Simulation summary

compound; symmetry; system; functional; remark; result; observed
Hg4SSe3; R-3m; -; PET-OMat-S (machine-learned potential); -; V/N 23.8 A^3/atom; -
Sr3SeTe2; P-3m1; -; DFT-PBEsol; -; "elastic tensor component C13 27.44 GPa; elastic tensor component C33 60.89 GPa; elastic tensor component C44 32.45 GPa; Poisson's ratio (Hill) 0.243; v_L (polycrystal) 3.796 km s⁻¹; S-wave velocity of the polycrystalline material 2.212 km s⁻¹"; -
SrCdAsI; R-3m; -; rVV10; -; heat of formation -1.15 eV atom⁻¹; -
Fe2Co3Pd; P4mm; on the lattice of Fe2Co3Ni; DFT-r2SCAN; without LO-TO splitting; top zone-centre optical mode 342 cm^-1; -
sudovikovite (PtSe2); -; +1% uniaxial deformation along [11-20]; vdW-DF2; -; softest optical mode frequency at q = 0 (negative if unstable) 136.5 cm^-1; -
AgPY; P-6m2; -; DFT-PBEsol; -; "(ρλ)_avg over directions 14.64 10⁻¹⁶ Ω m²; ρλ perpendicular to the c-axis 15.60 10⁻¹⁶ Ω m²; ρλ figure of merit for c-axis transport 13.04 10⁻¹⁶ Ω m²; Poisson's ratio (Hill) 0.304; v_L (polycrystal) 5.042 km s⁻¹; S-wave velocity of the polycrystalline material 2.674 km s⁻¹"; -
Al4NP2Bi; P-4m2; on the lattice of Al4NP2Sb; DFT-PBEsol; -; softest optical mode frequency at q = 0 (negative if unstable) 26.62 cm^-1; -
PbPtS3Se; C2/m; -; PET-OMAD-S (machine-learned potential); without LO-TO splitting; top zone-centre optical mode 314 cm^-1; -
BeCd5S4Se2; Cm; -; DFT-r2SCAN; -; "density 4.857 g/cm^3; average distance from each atom to its closest neighbor 2.434 Å; cell length a 15.24 Å; lattice constant b 4.056 Å; cell parameter along the c axis 9.835 Å; conventional unit-cell parameter β 105.4 degrees"; -
AgBrCs2; P4/mmm; -; SevenNet-l3i5 (machine-learned potential); -; "G_Hill 6.21 GPa; VRH-averaged elastic modulus E 16.01 GPa; elastic tensor component C11 24.12 GPa; elastic tensor component C12 5.26 GPa; elastic tensor component C13 5.76 GPa; elastic tensor component C33 33.87 GPa"; -
ScHfV2P2; I4mm; -; PET-OMAD-S (machine-learned potential); -; B_0 160 GPa; -
Au4Cu3; I4/mmm; -; DFT-PBEsol; -; B_0 170 GPa; -
HfAgGa2; P4/mmm; -; DFT-PBEsol; -; ρλ figure of merit for c-axis transport 10.25 10⁻¹⁶ Ω m²; -
MoO3; P6_322; -; LDA+U; -; V/N 11.4 A^3/atom; MoO3 (Pnma): volume 12.68 Å³/atom (293 K, diffraction)
AuO2Rh; P6_3/mmc; -; HSE12s; -; V/N 12.5 A^3/atom; -
ZnAl2S4; P-42m; -; DFT-HSE06; -; calculated band gap 4.09 eV; ZnAl2S4 (Fd-3m): band gap 3.5 eV (single crystal, 300 K, optical absorption edge)